{"formula": "tetragonal CdY4La", "sg": "P4/mmm, No. 123", "xc": "SG4", "near-Fermi-level density of states (DOS, window half-width ≈ 0.2 eV) [states/eV per atom]": 1.430}
{"formula": "LiLa2RuO6", "sg": "P21/c", "xc": "HISS", "remark": "not the ground state", "calculated band gap Eg [eV]": 3.24}
{"formula": "Ba2Sr2Cd4Si3Ge", "sg": "I4mm", "case": "on the lattice of Ba2Sr2Mg4Si3Ge", "xc": "r²SCAN", "softest optical mode frequency at q = 0 (negative if unstable) [1/cm]": 65.24}
{"formula": "tetragonal MgRb2Cl4", "sg": "I4/mmm, No. 139", "xc": "LDA", "ΔHf [eV/atom]": -2.14}
{"formula": "CoZn3", "sg": "I4/mmm", "case": "on the lattice of CoPt3", "xc": "HSE06", "total magnetic moment per atom [μ_B/atom]": 0.46}
{"formula": "tetragonal RhIr2Fe", "sg": "I-4m2, No. 119", "case": "at 4 GPa", "xc": "rev-vdW-DF2", "near-Fermi-level density of states (DOS, window half-width ≈ 0.2 eV) [states/eV per atom]": 1.112, "avg. Fermi velocity vF [10⁵ m/s]": 3.536, "spin polarization P close to the Fermi level [%]": 2.34, "largest local magnetic moment (spin contribution) [μB]": 2.439}
{"formula": "orthorhombic NaLaPbSeTe2", "sg": "Cmcm, No. 63", "xc": "TASK", "me* [m0]": 0.49}
{"formula": "orthorhombic ZnCaBaP2", "sg": "Cmc2_1, No. 36", "xc": "SCAN", "remark": "doubtful: it includes the strain energy of another functional's geometry", "ΔHf [eV/atom]": -1.13}
{"formula": "NaAg2AlF6", "sg": "R-3", "xc": "PET-MAD-S 1.6+D3(BJ) (machine-learned potential)", "ΔHf [eV/atom]": -2.68}
{"formula": "triclinic SnCdAgCuSSe3", "sg": "P1, No. 1", "xc": "PBEsol", "cell volume per atom [Å3/atom]": 24.6}
{"formula": "orthorhombic Zn4AuCuLa2Ge2", "sg": "Amm2, No. 38", "xc": "BEEF-vdW", "cell volume per atom [Å3/atom]": 20.3}
{"formula": "monoclinic Zn2CdSSe2", "sg": "Cm, No. 8", "case": "+2% uniaxial deformation along [100]", "xc": "PET-OMAD-S (machine-learned potential)", "energy relative to the unstrained structure [meV per atom]": 2.407, "σ (uniaxial, tension positive) [GPa]": 1.663}
{"formula": "tetragonal TiBaN2", "sg": "P4/nmm, No. 129", "xc": "GAM", "softest optical mode frequency at q = 0 (negative if unstable) [1/cm]": 79.98}
{"formula": "trigonal Ga2InLuN4", "sg": "P3m1, No. 156", "case": "at the lattice parameters of ScInGa2N4", "xc": "DD-PBE0", "calculated band gap Eg [eV]": 2.14}
{"formula": "tetragonal Al2ZnSe4", "sg": "I-42m, No. 121", "case": "ε_biax = +2% in the (110) plane", "xc": "PBEsol+D3(BJ)", "calculated band gap Eg [eV]": 1.72, "experiment": "unstrained Al2ZnSe4 (I-4): band gap 3.52 eV (13 K, optical energy gap)"}
{"formula": "trigonal Al3PSb2", "sg": "P3m1, No. 156", "case": "at the lattice parameters of Ga3PSb2", "xc": "PET-OMat-S (machine-learned potential)", "remark": "without LO-TO splitting", "highest phonon wavenumber at q = 0 (without LO–TO splitting) [1/cm]": 407}